* monoclinic Mg3B6C8 (No. 4): r2SCAN meta-GGA volume 9.6 Å³ per atom
* tetragonal InFr5Te4 (No. 111): r2SCAN+rVV10 volume 57.4 Å³ per atom
* Sn2MoTe5 (Cm): r2SCAN+rVV10 volume 29.9 Å³ per atom
* triclinic HfCa3O5 (No. 2): r2SCAN meta-GGA volume 13.4 Å³ per atom
* Fe6Pd (P-3m1): r2SCAN meta-GGA volume 12.7 Å³ per atom
* monoclinic B3NO6 (No. 5): r2SCAN meta-GGA volume 21.4 Å³ per atom
* SrB2O3(OH)2 (P2/c): r2SCAN+rVV10 volume 8.9 Å³ per atom
* Ca2NiAg (P4/mmm): r2SCAN meta-GGA volume 22.4 Å³ per atom
* tetragonal Mn4KAs3 (No. 123): r2SCAN+rVV10 volume 21.5 Å³ per atom
* MgSiO2(TeO3) (P-1): r2SCAN+rVV10 volume 12.9 Å³ per atom
* tetragonal AgScC (No. 123): r2SCAN meta-GGA volume 14.6 Å³ per atom
* LaBiSbO6 (P21/c): r2SCAN+rVV10 volume 14.7 Å³ per atom
* tetragonal Cu3TiSi3 (No. 129): r2SCAN meta-GGA volume 13.6 Å³ per atom
* rhombohedral SnFe8 (No. 148): r2SCAN meta-GGA volume 12.6 Å³ per atom
* CuGeP (Cc): r2SCAN+rVV10 volume 17.2 Å³ per atom
* monoclinic Ge2ON2 (No. 12): r2SCANh volume 10.1 Å³ per atom [experimental value: Ge2ON2 (Cmc21): volume 13.68 Å³/atom (diffraction)]
* monoclinic Fe3Mg5H20 (No. 8): r2SCAN meta-GGA volume 7.1 Å³ per atom
* monoclinic AuSiNS (No. 4): r2SCAN+rVV10 volume 15.3 Å³ per atom
* monoclinic PdNbS3 (No. 12): r2SCAN+rVV10 volume 19.2 Å³ per atom
* orthorhombic Y2Ca3Sb4 (No. 33): r2SCAN meta-GGA volume 30.1 Å³ per atom
* tetragonal Cu2SrO2 (No. 141): r2SCAN meta-GGA volume 14.6 Å³ per atom
* Mn2Zn3Sb4 (Cmce): r2SCAN+rVV10 volume 20.7 Å³ per atom
* rhombohedral Pb8Pd3Ni5CoZr8 (No. 160): DFT (PBEsol) volume 19.7 Å³ per atom
* monoclinic InCu5O4 (No. 14): r2SCAN+rVV10 volume 13.0 Å³ per atom
* tetragonal In2CdGeAs4 (No. 121): r2SCAN meta-GGA volume 26.9 Å³ per atom
* Ga3Bi5 (C2/m): r2SCAN+rVV10 volume 29.3 Å³ per atom
* CsRuO2 (I-42d): HSE06 hybrid DFT volume 18.5 Å³ per atom
* Ta7P (Cmcm), no spin: r2SCAN+rVV10 volume 17.2 Å³ per atom
* Li2(B2H7)(BH4) (Pmn21): r2SCAN meta-GGA volume 9.0 Å³ per atom
* tetragonal PtNbCuS4 (No. 82): r2SCAN meta-GGA volume 22.9 Å³ per atom
* monoclinic ZrB3 (No. 12): r2SCAN meta-GGA volume 9.4 Å³ per atom
* rhombohedral AuPt2Pd (No. 166): r2SCAN meta-GGA volume 15.7 Å³ per atom